Calculations on Sn2AlZr5 [C2/c, monoclinic] with DFT-r2SCAN yield a lattice parameter along the a axis of 12.52 angstrom, a lattice constant b of 11.23 angstrom and a unit-cell edge length c of 5.540 angstrom.

Calculations on the O_{C} defect (5-fold site) in Hf2Al2Ti2C5 [R-3m, rhombohedral] (1 out of 15) with DFT-r2SCAN yield a lattice parameter along the a axis of 3.311 angstrom, a unit-cell edge length c of 42.05 angstrom, an average distance from the dopant site to its 5 nearest neighbors of 2.123 angstrom and a ΔV/V (per-atom volumes) of -0.239 %.

With DFT-r2SCAN, we obtain for the Cd_{Au} defect in CuAu3 [Pm-3m, cubic] (1 out of 24) a lattice parameter along the a axis of 4.018 angstrom, an average distance from the dopant site to its 12 nearest neighbors of 2.853 angstrom and a ΔV/V (per-atom volumes) of 0.454 %.

Calculations on Ba3Sr2Pd [Immm] with DFT-r2SCAN yield a lattice parameter along the a axis of 4.494 angstrom, a lattice constant b of 6.343 angstrom and a unit-cell edge length c of 22.50 angstrom.

With DFT-r2SCAN, we obtain for the Zn_{Ga} defect (10-fold site) in Ga4Ag6Ca [P-6m2, hexagonal] (25% Zn substitution) a lattice parameter along the a axis of 7.357 angstrom, a unit-cell edge length c of 4.338 angstrom, an average distance from the dopant site to its 10 nearest neighbors of 2.863 angstrom and a ΔV/V (per-atom volumes) of -0.828 %.

With DFT-r2SCAN, we obtain for the Sb_{As} defect in Hf4C2AsS [P-6m2, hexagonal] (1 out of 4) a lattice parameter along the a axis of 3.402 angstrom, a unit-cell edge length c of 12.39 angstrom, an average distance from the dopant site to its 6 nearest neighbors of 2.829 angstrom and a ΔV/V (per-atom volumes) of 1.245 %.

With DFT-PBEsol, we obtain for the Ir_{Rh} defect in Al4RhEuSi2 [P4/mmm, tetragonal] (1 out of 4) a lattice parameter along the a axis of 4.149 angstrom, a unit-cell edge length c of 8.198 angstrom, an average distance from the dopant site to its 8 nearest neighbors of 2.500 angstrom and a ΔV/V (per-atom volumes) of 0.281 %.

With r2SCAN+rVV10, we obtain for Bi substituting for Se in alpha-GeSe [Pnma] (1 in 16) a lattice parameter along the a axis of 10.94 angstrom, a lattice constant b of 3.802 angstrom, a unit-cell edge length c of 4.614 angstrom, an average distance from the dopant site to its 3 nearest neighbors of 2.795 angstrom and a ΔV/V (per-atom volumes) of 0.808 %.

With DFT-r2SCAN, we obtain for marcasite iron disulphide a lattice parameter along the a axis of 4.428 angstrom, a lattice constant b of 5.401 angstrom, a unit-cell edge length c of 3.380 angstrom, a calculated density of 4.929 g/cm3, an average nearest-neighbor distance of 2.213 angstrom and a minimum distance between any two atoms of 2.205 angstrom. Experiment gives it a = 4.445, b = 5.425, c = 3.386 Å (diffraction, on the paper's own axes) and a density of 4.89 g/cm³ (marcasite, specific gravity).

Calculations on Sc10As3Se3 [P31m] with DFT-r2SCAN yield a lattice parameter along the a axis of 7.991 angstrom and a unit-cell edge length c of 5.572 angstrom.

With DFT-r2SCAN, we obtain for the Na_{Sn} defect in SnCu2Te3 [Cm, monoclinic] (1 out of 5) a lattice parameter along the a axis of 7.489 angstrom, a lattice constant b of 13.01 angstrom, a unit-cell edge length c of 4.317 angstrom, an average distance from the dopant site to its 4 nearest neighbors of 2.944 angstrom and a ΔV/V (per-atom volumes) of -0.166 %.

Calculations on Sc3AlO [Pm-3m] with DFT-r2SCAN yield a lattice parameter along the a axis of 4.371 angstrom.

Calculations on K2CuP [Cmcm] with DFT-r2SCAN yield a lattice parameter along the a axis of 9.849 angstrom, a lattice constant b of 7.406 angstrom and a unit-cell edge length c of 5.706 angstrom.

With DFT-PBEsol, we obtain for the Re_{Mn} defect in PtMn3 [Pm-3m, cubic] (1 out of 24) (remark: doubtful) a lattice parameter along the a axis of 3.661 angstrom, an average distance from the dopant site to its 12 nearest neighbors of 2.599 angstrom and a ΔV/V (per-atom volumes) of 5.830 %.

Calculations on Ag substituting for Pd (site 2 of 3) in Y2Pd4CuGa3 [C222] (1 in 12) with DFT-r2SCAN yield a lattice parameter along the a axis of 5.712 angstrom, a lattice constant b of 5.699 angstrom, a unit-cell edge length c of 11.09 angstrom, an average distance from the dopant site to its 8 nearest neighbors of 2.710 angstrom and a ΔV/V (per-atom volumes) of 0.721 %.

Calculations on the Sn_{Bi} defect in MoBi2O6 [P42/mnm, tetragonal] (12.5% Sn substitution) with DFT-r2SCAN yield a lattice parameter along the a axis of 4.982 angstrom, a unit-cell edge length c of 10.31 angstrom, an average distance from the dopant site to its 6 nearest neighbors of 2.112 angstrom and a ΔV/V (per-atom volumes) of -1.745 %.

With DFT-r2SCAN, we obtain for TlSbTeO6 [P312, trigonal] a lattice parameter along the a axis of 5.260 angstrom and a unit-cell edge length c of 6.279 angstrom.

Calculations on HgZn4SeTe4 [Cm, monoclinic] with DFT-PBEsol yield a lattice parameter along the a axis of 7.400 angstrom, a lattice constant b of 4.301 angstrom, a unit-cell edge length c of 17.73 angstrom, a calculated density of 6.248 g/cm3, an average nearest-neighbor distance of 2.589 angstrom and an average bond length from Zn to its 4 closest atoms of 2.600 angstrom.

With DFT-r2SCAN, we obtain for the Si_{Ge} defect in Nb4GeC2Sb [P-6m2, hexagonal] (1 out of 4) a lattice parameter along the a axis of 3.316 angstrom, a unit-cell edge length c of 12.69 angstrom, an average distance from the dopant site to its 6 nearest neighbors of 2.685 angstrom and a ΔV/V (per-atom volumes) of -0.350 %.

With DFT-PBEsol, we obtain for VZnO3 [Cmcm, orthorhombic] a lattice parameter along the a axis of 5.245 angstrom, a lattice constant b of 10.16 angstrom and a unit-cell edge length c of 5.188 angstrom.

Calculations on WMo9Ge6 [C2] with DFT-r2SCAN yield a lattice parameter along the a axis of 11.03 angstrom, a lattice constant b of 9.837 angstrom and a unit-cell edge length c of 4.977 angstrom.

With DFT-r2SCAN, we obtain for BaIrGeO6 [P312] (remark: not the ground state) a lattice parameter along the a axis of 5.110 angstrom, a unit-cell edge length c of 5.805 angstrom, a calculated density of 6.300 g/cm3, an average nearest-neighbor distance of 1.993 angstrom and a minimum distance between any two atoms of 1.904 angstrom.

With DFT-PBEsol, we obtain for the O_{F} defect (2-fold site) in Zn2SiF8 [C2/m, monoclinic] (1 out of 24) a lattice parameter along the a axis of 8.722 angstrom, a lattice constant b of 6.520 angstrom, a unit-cell edge length c of 4.250 angstrom, a mean shortest interatomic distance from the doping site of 1.746 angstrom and a ΔV/V (per-atom volumes) of 0.549 %.

Calculations on GeSi4 [I-4m2, tetragonal] with DFT-r2SCAN yield a lattice parameter along the a axis of 3.878 angstrom and a unit-cell edge length c of 27.36 angstrom.

With DFT-r2SCAN, we obtain for Zr4ScN [P-1, triclinic] a lattice parameter along the a axis of 5.622 angstrom, a lattice constant b of 6.191 angstrom and a unit-cell edge length c of 7.747 angstrom.

With DFT-r2SCAN, we obtain for Ga substituting for B (3-fold site) in Ru2B3 [P63/mmc] (4.17% Ga) a lattice parameter along the a axis of 2.935 angstrom, a unit-cell edge length c of 12.87 angstrom, an average distance from the dopant site to its 3 nearest neighbors of 2.048 angstrom and a ΔV/V (per-atom volumes) of 2.631 %.

Calculations on La2Au4Ga3Si [C222] with DFT-r2SCAN yield a lattice parameter along the a axis of 6.331 angstrom, a lattice constant b of 6.333 angstrom and a unit-cell edge length c of 10.26 angstrom.

With DFT-r2SCAN, we obtain for the K_{Na} defect in Ag2ThNa2Se4 [C2/m, monoclinic] (1 out of 8) a lattice parameter along the a axis of 15.43 angstrom, a lattice constant b of 4.249 angstrom, a unit-cell edge length c of 7.882 angstrom, an average distance from the dopant site to its 6 nearest neighbors of 3.328 angstrom and a ΔV/V (per-atom volumes) of 1.429 %.

With HSE06+D3, we obtain for Be2Cl3I [Cm] a lattice parameter along the a axis of 12.07 angstrom, a lattice constant b of 5.371 angstrom and a unit-cell edge length c of 5.738 angstrom.

Calculations on SnAl4Au3Y2 [C222, orthorhombic] with DFT-r2SCAN yield a lattice parameter along the a axis of 6.063 angstrom, a lattice constant b of 6.064 angstrom and a unit-cell edge length c of 10.94 angstrom.

Calculations on the Sb_{Sn} defect in Sn2ZnPt9 [P4/mmm, tetragonal] (1 out of 8) with DFT-r2SCAN yield a lattice parameter along the a axis of 3.983 angstrom, a unit-cell edge length c of 11.95 angstrom, an average distance from the dopant site to its 12 nearest neighbors of 2.849 angstrom and a ΔV/V (per-atom volumes) of 0.146 %.

With DFT-r2SCAN, we obtain for the Sn_{Al} defect in B20 AlPd (1 out of 16) a lattice parameter along the a axis of 4.892 angstrom, an average distance from the dopant site to its 7 nearest neighbors of 2.687 angstrom and a ΔV/V (per-atom volumes) of 1.677 %.